How well do first-principles methods describe C6H6ClN3 (P21/c)?

### Volume
| source | value | notes |
|---|---|---|
| r2SCAN+rVV10 | 10.49 Å³/atom | calculated |
| experiment | 11.21 Å³/atom | 298 K, diffraction |